compound	space group	system	method	result	lab value
barium oxide (BaO)	P4/nmm	using the PbO cell parameters	LDA	electron band mass 0.43 m_0	unstrained BaO (phase not stated): electron mass = 0.59 m_e (600 K, Hall mobility)
ε-FeSi	P213	-	PBE	Hill-averaged Poisson ratio 0.236; longitudinal sound speed in the polycrystalline material 7.988 km/s; polycrystalline transverse sound velocity 4.693 km/s; elastic Debye temperature θ<sub>D</sub> 696.4 K	Debye temperature = 680 K (single crystal, from elastic constants, from measured low-temperature elastic constants)
Cd1 O2 Zn1	P-4m2	+2.4% equibiaxial strain in (001), other strain components zero	r²SCAN+D3(BJ)	theoretical lowest direct bandgap 0.365 eV	-
Ga1 O6 Sb1 Sr2	P4/mbm	-	PBEsol	volume 12.3 Å³/atom	-